{"compound": "α-quartz SiO₂", "space_group": "P3₂21, no. 154", "method": "rigid-ion Morse (force field)", "cell volume per atom [Å³/atom]": 12.7, "observed": "volume 12.56 Å³/atom (diffraction)"}
{"compound": "Sn₃TaSe₅Te₃", "space_group": "Pm, no. 6", "method": "PBE+D3(BJ)", "cell volume per atom [Å³/atom]": 27.0}